Q: What does HSE06 hybrid DFT give for Tl2HfCl6 (Fm-3m)?
A: The theoretical Eg (direct) is 5.30 eV.

Task: estimate the r²SCAN+rVV10 result for Rb₂Zn₂TeS₄ (C2/m).
Answer: volume 26.9 Å³/atom

Task: estimate the r²SCAN with the coupling to phonons result for Zr₄Ni₃AuPb₄ (P-43m).
Answer: r2SCAN Sommerfeld coefficient 8.99 mJ/(mol K²)

Task: estimate the r2SCAN meta-GGA result for PbF2 (P-62m).
Answer: volume 15.5 Å³/atom
In the lab, PbF2 (Fm-3m) shows a volume of 17.46 Å³/atom (diffraction).

Q: What does rVV10 give for Hg5O2 (P-1)?
A: The volume is 21.1 Å³/atom.

Q: What does PBEsol, fully quasi-harmonic give for NaTlBi2 (P4/mmm)?
A: The PBEsol orientation-averaged coefficient of linear thermal expansion α at 300 K in the full quasiharmonic approximation is 41.9 ppm/°C.

Task: estimate the r2SCAN meta-GGA result for MnRhBe₂ (Fm-3m).
Answer: largest local moment 3.31 μ_B, volume magnetization μ0M 0.92 T, magnitude of the spin polarisation of the Fermi-level density of states 48 % and energy of the lowest non-ferromagnetic order relative to the ferromagnetic state 49 meV per magnetic atom

Task: estimate the r2SCAN meta-GGA result for LiRh₄AlGe₂ (R-3m).
Answer: volume 13.1 Å³/atom

Task: estimate the DFT (PBE) result for LuPdCd (P-62m).
Answer: formation energy per atom -0.66 eV/atom

Q: What does r²SCAN+rVV10 give for MgPtBi (F-43m)?
A: The volumetric mass density is 10.66 g/cm^3, the decomposition energy (negative if stable) is 12 meV per atom, the E_coh is 4.07 eV/atom and the density of states at the Fermi level is 0.37 per eV per atom.

Task: estimate the an independent-particle absorption spectrum (r²SCAN+rVV10, shifted to HSE06's gap) result for antimony selenobromide (SbSeBr) (Pnma).
Answer: optical anisotropy Δn (589 nm) 0.536, refractive index at a wavelength of 589 nm 3.46 and theoretical absorption onset relative to the band gap 0.37 eV

Task: estimate the r²SCAN+D4 result for Sb2I3Cl3 (R3).
Answer: theoretical bandgap 2.89 eV

Task: estimate the r2SCAN meta-GGA result for ThPa3Co4Sn4 (P-62m).
Answer: largest local moment 0.89 μ_B, volume magnetization μ0M 0.01 T, magnitude of the spin polarisation of the Fermi-level density of states 15 % and energy of the lowest non-ferromagnetic order relative to the ferromagnetic state -9 meV per magnetic atom

Q: What does r²SCAN+rVV10 give for Hg₂(CN)Cl (P4mm)?
A: The volumetric mass density is 5.64 g/cm^3, the decomposition energy (negative if stable) is 460 meV per atom and the E_coh is 2.91 eV/atom.

Task: estimate the phonons alone in r²SCAN, at 300 K result for HfNbMo₄ (P4/mmm).
Answer: electron mean free path λ at 300 K (r2SCAN) 15.2 nm

Task: estimate the HSE06 hybrid DFT result for rock-salt magnesium sulfide.
Answer: theoretical Eg (direct) 4.89 eV